Simulation summary

Calculations on BaGdGe2 in Cmcm with PET-OMat-S (machine-learned potential) yield a V/N of 28.9 Å³/atom. With PET-OMat-S (machine-learned potential), we obtain for hexagonal YAgAl in P-6m2 a V/N of 21.9 Å³/atom. Calculations on hexagonal copper(II) sulphide with r2SCAN meta-GGA yield a V/N of 16.8 Å³/atom. In experiments on it, the volume is 16.97 Å³/atom (diffraction). With r2SCAN meta-GGA, we obtain for orthorhombic Mn3Co2PtNi2 in Fmm2 (-1.2% biaxial strain in the (001) plane) (remark: doubtful: it relaxed to a cell whose proportions differ from the given one's by over 8%) a V/N of 12.4 Å³/atom. Calculations on cubic Hg4STe3 in P-43m (+0.75% biaxial strain in the (001) plane) with r2SCAN meta-GGA yield a V/N of 33.2 Å³/atom. With PET-MAD-S 1.6 (machine-learned potential), we obtain for Y4Ir7Pb6 in Im-3m a V/N of 20.5 Å³/atom. With r2SCAN+rVV10, we obtain for trigonal AsS2 in P-3m1 a V/N of 20.1 Å³/atom. With DFT (PBEsol), we obtain for tetragonal SiGe4C3 in I-42m (+4.5% biaxial strain in the (100) plane) a V/N of 14.8 Å³/atom.